DFT results

Crystal & Space group & Case & Method & Remark & Result & lab value \\
\hline
Cd3Hg3SSe5 & Cm & - & Stillinger-Weber (force field) & without LO-TO splitting & ω_max(Γ) 354 cm⁻¹ & - \\
orthorhombic HfZrTa₂NbC₅ & Imm2 & +3% (001) biaxial strain & r2SCAN meta-GGA & - & maximum first-shell bond length around tantalum 2.340 Å; lattice strain perpendicular to the (001) planes -1.538 % & - \\
SiGeS4 & P1 & - & HSE06 hybrid DFT & - & calculated bandgap energy 3.86 eV & - \\
tetragonal Fe₆Co₂PtNi & P4mm & - & rVV10 & - & magnetic moment 2.01 μB per atom & - \\
triclinic C₁₃H₁₆Ru & P1̄ & under 4 GPa & rVV10 & without LO-TO splitting & ω_max(Γ) 3170 cm⁻¹ & - \\
orthorhombic TaNbMo₂ & Pmmm & -3% (010) biaxial strain & r2SCAN meta-GGA & - & maximum first-shell bond length around niobium 2.790 Å; lattice strain perpendicular to the (010) planes 3.477 % & - \\
triclinic Co₂FePtNi₄Pd₄ & P1 & - & HSE06 hybrid DFT & - & N(E) within ~0.4 eV of EF 0.294 states/eV per atom; degree of spin polarisation around EF -21.64 %; maximum spin magnetic moment on a single atom 3.608 μB & - \\
tetragonal Zr₅Ni₂Pd & P4̄m2 & - & DFT (PBEsol) & - & N(E) within ~0.2 eV of EF 0.899 states/eV per atom & - \\
C6H2Ga2Cl2O4 & P-1 & - & rVV10 & - & mean atomic volume 13.0 Å³ per atom & - \\
monoclinic MgZnMo₂O₈ & P2 & - & HSE06@PBE & - & calculated bandgap energy 4.21 eV & - \\
Zr4SnS7Se3 & P3m1 & - & r²SCAN+D3(BJ) & - & mh* (harmonic average over directions) 0.349 m_0 & - \\
trigonal Sn₃Ge₂Si₃ & P3m1 & - & HSE06 hybrid DFT & doubtful: it includes the strain energy of another functional's geometry & E_form 0.19 eV/atom & - \\
stannite Cu2ZnGeS4 & I-42m & +3% shear strain between [001] and [100] & r2SCAN meta-GGA & - & absorption edge at α = 10 μm⁻¹ 1.849 eV; R(589 nm) 26.44 %; n at 589 nm 2.973; extinction coefficient k at 589 nm 0.618; n at 193 nm 2.431; extinction coefficient k at 193 nm 1.559 & unstrained Cu2ZnGeS4 (phase not stated): refractive index 2.65 (at 886 nm, at photon energy 1.4 eV) \\
tetragonal Nb₈Si & I4/mmm & - & HSE06 hybrid DFT & - & E_form -0.15 eV/atom & - \\
tetragonal AgPtAu₆ & I4/mmm & +2.25% (110) biaxial strain & r2SCAN meta-GGA & - & ⟨σ∥⟩ (tension positive) 2.639 GPa & - \\
Zn6SSe2Te3 & Pm & -1.5% biaxial strain in the (001) plane & HSE06@PBE & - & calculated Eg^dir 1.852 eV & - \\
orthorhombic Ba₆Zn₂HgIn₃ & Immm & - & optB88-vdW & - & N(E) within ~0.4 eV of EF 0.746 states/eV per atom & - \\
C26H12F6P2S4 & P-1 & - & TASK & doubtful & electron effective mass 4.40 m_0 & - \\
orthorhombic Mo₃Co₃Ru₂ & Pmm2 & - & HSE06 hybrid DFT & - & degree of spin polarisation around EF -2.33 %; maximum spin magnetic moment on a single atom 2.228 μB & - \\
fcc Ga & - & - & DFT-LDA & doubtful: it includes the strain energy of another functional's geometry & relative total energy (Pa3̄ phase taken as zero) -19.02 meV atom⁻¹ & - \\
monoclinic Pb₅MgSe₆ & C2/m & - & DFT (PBEsol) & - & calculated bandgap energy 0.69 eV & - \\
orthorhombic Cu₂ZrTe₃ & Imm2 & - & r2SCAN meta-GGA & - & E_form -0.39 eV/atom & - \\
Ca6W2N6O & R-3 & at 9 GPa & mTASK & - & mh* (harmonic average over directions) 0.997 m_0; optical transition energy (median) 6.999 eV & - \\
orthorhombic Fe₃Co₃Pt₂ & Fmmm & - & EAM (force field) & - & mean atomic volume 11.9 Å³ per atom & - \\
tetragonal LaAu₄Cd₃ & P4/mmm & lattice parameters set to LaAu₄Al₃ values & BLYP & - & calculated bandgap energy 0.00 eV & - \\
tetragonal Al₂GeSe & I4̄2d & -0.8% (001) biaxial strain & HSE06 hybrid DFT & - & lattice strain perpendicular to the (001) planes 0.718 % & - \\
Ag3PO4 & P-43n & +1.5% biaxial strain in the (001) plane & HSE06 hybrid DFT & - & absorption edge at α = 10 μm⁻¹ 5.128 eV; R(589 nm) 8.621 %; n at 589 nm 1.831; extinction coefficient k at 589 nm 0.009; n at 193 nm 2.154; extinction coefficient k at 193 nm 0.463 & unstrained Ag3PO4 (cubic H2_1, P-43n): refractive index 1.975 (at 589 nm) \\
tetragonal Fe₅Si & P4/mmm & - & DFT (PBEsol) & doubtful: it relaxed to a cell whose proportions differ from the given one's by over 8% & magnetic moment 1.48 μB per atom & - \\
Co3IrN & Pm-3m & - & r²SCAN-L & - & N(E) within ~0.2 eV of EF 1.289 states/eV per atom; degree of spin polarisation around EF -47.83 %; maximum spin magnetic moment on a single atom 1.478 μB & - \\
Ta2Nb4As3P3 & Cm & - & WC & doubtful: it includes the strain energy of another functional's geometry & E_form -0.85 eV/atom & - \\
tetragonal Zn₂GeO₄ & I4̄2d & under 2.5 GPa & r2SCAN meta-GGA & - & mean atomic volume 11.9 Å³ per atom & Zn2GeO4 (R-3) at ambient pressure: volume 13.41 Å³/atom (diffraction) \\
cubic GaSb & Pa3̄ & - & DFT (PBEsol) & - & mean atomic volume 26.0 Å³ per atom & - \\